First-principles data

| Formula | Space group | Case | Method | Remark | Result | measured |
|---|---|---|---|---|---|---|
| NaSi | C2/c | - | PBEsol | - | V/N 23.2 Å³ per atom | volume = 24.23 Å³/atom (293 K, diffraction) |
| TlInSeTe | Ima2 | -2% biaxial strain in the (010) plane | HSE06@PBE | - | theoretical energy band gap 0.64 eV | - |
| Na3CrP2O8 | C2/c | - | PBE+U | - | highest spin magnetic moment among all atomic sites 2.920 Bohr magnetons | - |
| PbGe3SSe3 | R3m | - | SevenNet-0 (machine-learned potential) | doubtful: it relaxed to a cell whose proportions differ from the given one's by over 8% | E_form -0.28 eV/atom | - |
| CaTe | P63/mmc | - | PBEsol | - | ρ 3.606 g/cm3; mean NN distance 3.086 angstrom; lattice parameter a 5.346 angstrom; length of lattice vector c 6.241 angstrom; mean bond length between the Ca site and its 4 nearest neighbours 3.095 angstrom | CaTe (B1, Fm-3m): density = 4.33 g/cm³ |
| Ir-Ni compound IrNi | Cmmm | - | PBEsol | - | electronic density of states near the Fermi level (within about 0.2 eV) 1.766 states/eV per atom; average electron speed at the Fermi level 2.976 10⁵ m/s | - |
| CsLi3O2 | P-3m1 | - | SevenNet-l3i5 (machine-learned potential) | - | min. optical phonon freq. at Γ (imag. as negative) -45.03 cm^-1 | - |
| YTaO4 | P21 | +1.6% biaxial strain in the (001) plane | PBEsol | - | m_h* (harmonic average over directions) 2.250 m0; total energy per atom referenced to zero strain 6.308 meV/atom; half-trace of the in-plane stress tensor (compression negative) 5.563 GPa | - |
| TaRe2SnSe3S5 | P3m1 | - | rVV10 | - | electronic density of states near the Fermi level (within about 0.4 eV) 0.597 states/eV per atom; highest spin magnetic moment among all atomic sites 0.002 Bohr magnetons | - |
| ordered TlCl0.5I0.5 | P4/mmm | - | r²SCAN | - | bulk elastic modulus 18 GPa | - |
| CdMgSSe | P3m1 | - | PBE | - | V/N 26.3 Å³ per atom | - |
| rhombohedral perovskite KNbO3 | - | at 2 GPa | PBEsol | - | elastic modulus C33 258.1 GPa; elastic modulus C44 39.41 GPa; ν (Hill average) 0.344; longitudinal wave speed c_L in a polycrystal 6.817 km s⁻¹; transverse wave speed c_T in a polycrystalline solid 3.328 km s⁻¹; Debye temperature from elastic wave velocities 477.6 K | - |
| Ga3P2As | Imm2 | - | PBE | - | m_h* (harmonic average over directions) 0.150 m0 | - |
| scandium aluminum gallium nitride (Sc4AlGaN6) | C2/m | - | r²SCAN | doubtful | m_e* 0.38 m0 | - |
| Ge2Au2Te5 | P-3m1 | - | rVV10 | without LO-TO splitting | highest-frequency Γ mode without LO–TO splitting 143 cm^-1 | - |
| ZrMoN2 | P-6m2 | +0.5% uniaxial strain along [1-100] | PBE | - | electronic density of states near the Fermi level (within about 0.2 eV) 0.520 states/eV per atom; average electron speed at the Fermi level 2.582 10⁵ m/s; total energy per atom referenced to zero strain 0.305 meV/atom; uniaxial stress (tension positive) 1.596 GPa | - |
| ordered In0.25Ga0.75S | P3m1 | +2% biaxial strain in the (0001) plane, other dimensions held | r2SCAN+D3(BJ) | - | theoretical energy band gap 1.46 eV | - |
| iron oxide (Fe3O4) | F-43m | - | LDA+U | - | net magnetization 1.29 μB/atom | Fe3O4 (spinel, Fd-3m): saturation moment per atom = 0.6 μB |
| manganese oxide (MnO) | R-3m | - | PBEsol+U | - | V/N 10.8 Å³ per atom | MnO (Fm-3m): volume = 10.98 Å³/atom (diffraction) |
| α-SnO | - | started as Cmce | r²SCAN | doubtful: it includes the strain energy of another functional's geometry | E_form -1.43 eV/atom | formation enthalpy = -281 kJ/mol (298 K) |
| gold bismuth aluminum oxide (Au2BiAlO4) | P-3m1 | - | HSE06 | - | theoretical lowest direct band-gap energy E_dir 1.420 eV | - |
| MoSnPt2S8 | C2/m | - | PBE | - | electronic density of states near the Fermi level (within about 0.4 eV) 0.324 states/eV per atom; spin polarization ratio near the Fermi energy 47.79 %; highest spin magnetic moment among all atomic sites 1.466 Bohr magnetons | - |
| cesium calcium hydride (CsCaH3) | Pm-3m | -1% biaxial strain in the (111) plane | LDA | - | theoretical lowest direct band-gap energy E_dir 2.620 eV | - |
| Ni | - | +2.4% biaxial strain in the (111) plane | EAM (force field) | - | V/N 11.3 Å³ per atom | unstrained Ni (Fm-3m): volume = 10.94 Å³/atom (293 K, diffraction) |